Q: What does r2SCANh give for spinel zinc gallate?
A: The computed band gap is 4.22 eV.

Q: What does HSE give for Sm2Th3O9 (#119) (remark: 4f levels left out)?
A: The computed band gap is 4.19 eV.

Q: What does HSE give for SrPbBr4 (P-1)?
A: The computed band gap is 4.48 eV.

Task: estimate the DD-r2SCANH with spin-orbit coupling result for TlCuThSe3 (Cmcm).
Answer: computed band gap 2.76 eV

Q: What does HSE give for LiBa2AuSb2 (#59)?
A: The computed band gap is 0.70 eV.

Task: estimate the HSE result for Cs3Li3As2 (#166).
Answer: computed band gap 1.75 eV

Task: estimate the DD-r2SCANH with spin-orbit coupling result for BaYO(BO3) (P-6).
Answer: computed band gap 6.87 eV

Q: What does HSE give for CsBrCl (#139)?
A: The computed band gap is 3.30 eV.

Q: What does GGA-PBE give for MgZnGe (#129)?
A: The computed band gap is 0.00 eV.

Q: What does r2SCAN0 give for β-yttrium fluoride?
A: The computed band gap is 11.64 eV.

Task: estimate the an optimally tuned hybrid with spin-orbit coupling result for vacancy-ordered double perovskite cesium tellurium chloride.
Answer: computed band gap 4.31 eV
Measurements on Cs2TeCl6 (Fm-3m) find an optical gap of 3.15 eV (powder, 300 K, UV-vis absorption).

Task: estimate the HSE result for LiIrCdH6 (#216).
Answer: computed band gap 4.43 eV

Task: estimate the vdW-DF3-opt2 result for ZnSiTe3 (#21).
Answer: computed band gap 0.13 eV

Q: What does DD-RSH-CAM with spin-orbit coupling give for PbIF (Pnma)?
A: The computed band gap is 3.44 eV.

Q: What does r²SCAN give for NaBa2PuO6 (#225)?
A: The computed band gap is 2.23 eV.

Q: What does HSE give for Lu2O2S (P63/mmc)?
A: The computed band gap is 4.04 eV.
When Lu2O2S (P-3m1) is measured, the band gap is 4.48 eV (powder, diffuse reflectance).

Q: What does GGA-PBE give for BaPdTe (F-43m)?
A: The computed band gap is 0.49 eV.

Task: estimate the GGA-PBE result for EuMoCN (#160).
Answer: computed band gap 0.00 eV

Q: What does HSE give for CuCd2InS4 (#121)?
A: The computed band gap is 1.50 eV.

Q: What does r²SCAN give for Pd3Ge (Pnma)?
A: The computed band gap is 0.00 eV.

Q: What does HSE give for cubic lithium zinc antimonide?
A: The computed band gap is 1.17 eV.

Q: What does r2SCAN+U+rVV10 give for MgFe2TeCl4 (#5)?
A: The computed band gap is 0.61 eV.

Task: estimate the r2SCAN+U result for LiTi2O4 (#74).
Answer: computed band gap 0.17 eV

Task: estimate the r2SCAN+rVV10 result for LaThI (#186).
Answer: computed band gap 0.00 eV